{"formula": "galena (PbS)", "xc": "LDA", "volume per atom [Å^3/atom]": 24.5, "experiment": "volume 26.15 Å³/atom (diffraction)"}
{"formula": "L12 Fe3Pt(111) surface", "case": "8.5 Å thick", "xc": "PBEsol", "remark": "doubtful", "magnetic moment per atom [μ_B/atom]": 2.16}
{"formula": "MoNi", "case": "slab cut parallel to the (101) plane, ~11 Å thick ({111} of the parent cubic lattice)", "xc": "PBE", "calculated E_gap [eV]": 0.00}
{"formula": "KNaSbNbO6", "sg": "F-43m", "xc": "SevenNet-0 (machine-learned potential)", "E_form [eV atom⁻¹]": -2.01}
{"formula": "α-quartz BeF2", "sg": "P3121", "case": "S_F, 1-in-18 replacement", "xc": "MS2", "net μ_spin per cell [Bohr magnetons]": 1, "largest atomic spin magnetic moment [Bohr magnetons]": 0.481}
{"formula": "ordered Ga0.25Al0.75N", "sg": "Cm", "case": "-2.25% biaxial strain in the (001) plane ({10-11} of the parent hexagonal lattice)", "xc": "PBEsol", "unit cell dimension a [angstrom]": 11.19, "lattice parameter b [angstrom]": 3.060, "unit-cell edge length c [angstrom]": 5.453}
{"formula": "CaCo2As2", "sg": "I4/mmm", "case": "(101) surface, 11.2 Å film", "xc": "r2SCAN", "remark": "doubtful", "vacuum work function [eV]": 4.49}
{"formula": "Zn3S2Se(010) surface", "sg": "Imm2", "case": "11.6 Å thick", "xc": "HSE06@PBE", "CBM depth below vacuum [eV]": 3.47}
{"formula": "HfTi2N3", "sg": "P2/m", "case": "C_N (site 2 of 4), 8.33% C-doped", "xc": "PBE", "density of electronic states g(E) within roughly 0.4 eV on either side of the Fermi level [states/eV per atom]": 0.400}
{"formula": "MoReS2Te2(110) surface", "sg": "Imm2", "case": "10.0 Å thick", "xc": "RPBE", "CBM depth below vacuum [eV]": 4.25}
{"formula": "Al2PAs", "sg": "R3m", "xc": "r2SCAN", "unit cell dimension a [angstrom]": 3.941, "unit-cell edge length c [angstrom]": 19.31}
{"formula": "Pb2CGe(11-20) surface", "sg": "R3m", "case": "6.6 Å thick", "xc": "PET-OMat-S (machine-learned potential)", "E_surf [J/m^2]": 0.65}